ZnAl2Se4 (zinc aluminum selenide) (I-4) was studied in r²SCANh, where its calculated E_gap equals 3.46 eV. When ZnAl2Se4 (I-4) is measured, the band gap is 3.52 eV (at 13 K, by optical spectroscopy, on a single crystal).
Within r²SCAN+rVV10, ZrGe3Se3S2 (P3m1) is found to have a formation energy per atom of -0.71 eV per atom.
Within r²SCAN, HfNi3Au2 (R3m) is found to have a compression modulus of 198 GPa.
KNaCd2P2 (Pnnm) was studied in r²SCAN, where its compression modulus equals 33 GPa.
NaBiMgIrO6 (R3) was studied in r²SCAN, where its maximum atomic magnetic moment μ_max equals 0.62 μ_B and its spontaneous magnetization equals 0.00 T.
ZnFeO2 (C2/m) was studied in r²SCAN+U, where its mass density equals 6.33 g/cm^3.
MgCuP (Pnma) was studied in r²SCAN, where its volume equals 14.7 A^3/atom.
K2Cd2MnS4 (C2/c) was studied in r²SCAN, where its mass density equals 3.49 g/cm^3 and its E_coh equals 3.20 eV per atom.
Within r²SCAN, RhSb (Pnma) is found to have a formation energy per atom of -0.52 eV per atom.
Within r²SCAN, Na3BO3 (sodium orthoborate) (P-1) is found to have a signed distance to the hull of all other phases (positive above) of 19 meV/atom.
Within GGA-PBE, LuPd2Sn (Fm-3m) is found to have a formation energy per atom of -0.85 eV per atom.
ordered Ba0.5Sr0.5I2 (P212121) was studied in HSEsol, where its calculated E_gap equals 4.79 eV.
RbTlCrF4 (I-4m2) (transition: Néel) was studied in PBE force theorem, where its θCW (magnetic force theorem) equals -200 K, its spin-wave bandwidth (magnetic force theorem) equals 27 meV and its force-theorem magnon velocity equals 24.5 km/s.
Li2AuF5 (I4/m) was studied in r²SCAN, where its calculated E_gap equals 2.31 eV.
Within GGA-PBE, Ce2B3C2 (Cmmm) is found to have a mass density of 6.25 g/cm^3, a signed distance to the hull of all other phases (positive above) of 16 meV/atom, an E_coh of 6.64 eV per atom and a D(EF) of 0.96 per eV per atom.
Rh2ZrGa (Fm-3m) was studied in GGA-PBE, where its magnetic moment equals 0.00 Bohr magnetons per atom.
U3IrHg5 (P-62m) was studied in GGA-PBE, where its formation energy per atom equals -0.01 eV per atom.
Within r²SCAN+rVV10, TiSCl (Pmmn) is found to have a formation energy per atom of -1.79 eV per atom.
NaScO2 (I41/amd) was studied in HSE06, where its calculated E_gap equals 5.36 eV.
Within r²SCAN, NiAu(CN)3 (C2/m) is found to have a magnetic moment of 0.00 Bohr magnetons per atom.
Within r²SCAN, Fe5Co3 (R-3m) is found to have a volume of 11.4 A^3/atom.
Within HSE06, ThOTe (thorium oxytelluride) (P4/nmm) is found to have a Heyd–Scuseria–Ernzerhof (HSE06) bulk modulus B of 29 GPa, a modulus of rigidity from HSE06 of 25 GPa and a HSE06 Young's modulus of 58 GPa.
Within r²SCAN, TlYI4 (P21/c) is found to have a mass density of 5.00 g/cm^3, a signed distance to the hull of all other phases (positive above) of 36 meV/atom and an E_coh of 3.19 eV per atom.
Within r²SCAN, FrRbHfF6 (P63mc) is found to have a magnetic moment of 0.00 Bohr magnetons per atom.